{"formula": "Ga2AlInTeSe3", "sg": "Cm", "case": "(100) in-plane biaxial strain of -0.8%", "xc": "HSE06+D3(BJ)", "remark": "without LO-TO splitting", "highest-frequency Γ mode without LO–TO splitting [cm-1]": 394}
{"formula": "Ni2MgP2", "sg": "Fmmm", "xc": "HSE06", "theoretical band-gap energy [eV]": 0.0}
{"formula": "Ga6PSb5", "sg": "Pmm2", "case": "on the lattice of In6PSb5", "xc": "r²SCAN", "mean nearest-neighbour distance [Å]": 2.729, "⟨d⟩ from the Ga site to its 4 NNs [Å]": 2.794}
{"formula": "ZnCaGeS4", "sg": "I-4", "xc": "PET-OMat-S+D3(BJ) (machine-learned potential)", "enthalpy of formation [eV/atom]": -1.1}
{"formula": "LaRu2", "sg": "Fd-3m", "case": "on the lattice of LaCo2", "measured": "unstrained LaRu2 (Fd-3m): band gap = 0 eV (a metal, no gap)", "xc": "optPBE-vdW", "theoretical band-gap energy [eV]": 0.0}
{"formula": "In6PSb5", "sg": "C222", "case": "strained +4.5% in shear between [100] and [010]", "xc": "PET-MAD-S 1.6+D3(BJ) (machine-learned potential)", "lowest optical phonon frequency at Γ (imaginary shown as negative) [cm-1]": 40.56}
{"formula": "YPdGa2Al4", "sg": "P4/mmm", "xc": "PBEsol", "lattice parameter along the a axis [Å]": 4.154, "lattice parameter c [Å]": 8.291, "crystallographic density Dx [g/cc]": 5.137, "mean nearest-neighbour distance [Å]": 2.567}
{"formula": "Sr2AlO3H", "sg": "I4mm", "case": "+1.5% biaxial strain in the (110) plane", "xc": "PBEsol", "energy relative to the unstrained structure [meV atom⁻¹]": 4.194, "half-trace of the in-plane stress tensor (compression negative) [GPa]": 3.402}
{"formula": "Bi2Cd2Sr", "sg": "P-3m1", "xc": "PET-MAD-S 1.6 (machine-learned potential)", "average volume per atom [A^3/atom]": 33}
{"formula": "C2INO", "sg": "P-1", "xc": "HSE06+D3", "maximum first-shell bond length around carbon [Å]": 1.194}
{"formula": "Pb3MgS4", "sg": "P3m1", "xc": "LDA", "theoretical direct band gap [eV]": 1.367}
{"formula": "RhCr2", "sg": "Fd-3m", "xc": "v2-sregTM", "density of states within about 0.2 eV of the Fermi energy [states/eV per atom]": 0.736}
{"formula": "PdY2Te", "sg": "R3m", "xc": "OFR2", "average volume per atom [A^3/atom]": 27}
{"formula": "ZnCuMo", "sg": "P4mm", "xc": "PET-OMAD-S (machine-learned potential)", "elastic stiffness constant C44 [GPa]": 83.27, "ν (Hill average)": 0.404, "speed of sound (longitudinal, polycrystalline) [km s⁻¹]": 4.658, "aggregate shear-wave velocity VS [km s⁻¹]": 1.866, "Debye temperature from elastic constants [K]": 264.9}
{"formula": "Al3RhRu2", "sg": "P4/mmm", "xc": "HSE06", "average volume per atom [A^3/atom]": 13}
{"formula": "PbPd2Mn", "sg": "Fm-3m", "xc": "PBEsol", "density of states within about 0.2 eV of the Fermi energy [states/eV per atom]": 0.488, "average Fermi velocity [10⁵ m/s]": 6.188, "spin polarization near the Fermi level [%]": -8.58, "largest local magnetic moment (spin contribution) [μ_B]": 4.026}
{"formula": "VWS3Te", "sg": "P3m1", "xc": "HSE06+D3(BJ)", "average volume per atom [A^3/atom]": 18}
{"formula": "Sn2KCsO3", "sg": "C2", "xc": "MACE-MPA-0+D3(BJ) (machine-learned potential)", "average volume per atom [A^3/atom]": 25}
{"formula": "SnCu2Te3", "sg": "Imm2", "xc": "LDA", "lowest optical phonon frequency at Γ (imaginary shown as negative) [cm-1]": 45.11}
{"formula": "niobium arsenide", "sg": "I41md", "xc": "CHGNet 0.3.0 (machine-learned potential)", "lowest optical phonon frequency at Γ (imaginary shown as negative) [cm-1]": 83.58}
{"formula": "Ag2BeGeTe4", "sg": "I-42m", "xc": "LDA", "density of states within about 0.4 eV of the Fermi energy [states/eV per atom]": 0.354}
{"formula": "VAl3Fe6Si2", "sg": "Cmmm", "case": "+0.8% axial strain in the [001] direction", "xc": "r²SCAN", "lowest optical phonon frequency at Γ (imaginary shown as negative) [cm-1]": 196.2}
{"formula": "Zn3Mg2Se4Te", "sg": "R3m", "case": "-2.4% axial strain in the [1-100] direction", "xc": "HSE06", "remark": "without LO-TO splitting", "highest-frequency Γ mode without LO–TO splitting [cm-1]": 339}
{"formula": "GaAl3As3Sb", "sg": "P3m1", "case": "+2.4% biaxial strain in the (0001) plane, other dimensions held", "xc": "GFN1-xTB (tight binding)", "energy relative to the unstrained structure [meV atom⁻¹]": 11.70, "half-trace of the in-plane stress tensor (compression negative) [GPa]": 3.169}
{"formula": "MoV2TaO6", "sg": "R3", "case": "at a pressure of 7.5 GPa", "xc": "MS1", "remark": "doubtful", "magnetic moment [μB per atom]": 0.3}
{"formula": "ordered AlP0.75As0.25", "sg": "P3m1", "xc": "PBEsol", "average volume per atom [A^3/atom]": 21}
{"formula": "GaPd5", "sg": "P-62m", "xc": "PBEsol", "remark": "doubtful", "density of states within about 0.2 eV of the Fermi energy [states/eV per atom]": 0.849}
{"formula": "Cu2Ru", "sg": "Immm", "xc": "PBEsol", "theoretical band-gap energy [eV]": 0.0}
{"formula": "Zn4Se2STe", "sg": "I-42m", "xc": "r2SCAN+D4", "enthalpy of formation [eV/atom]": -0.8}
{"formula": "Al2PAs", "sg": "R-3m", "xc": "revTPSS", "density of states within about 0.2 eV of the Fermi energy [states/eV per atom]": 0.298}
{"formula": "InZr2N", "sg": "R-3m", "xc": "SevenNet-0 (machine-learned potential)", "lowest optical phonon frequency at Γ (imaginary shown as negative) [cm-1]": 69.14}
{"formula": "AlInBa2O5", "sg": "Imma", "xc": "AM05", "electron band mass [m_0]": 0.29}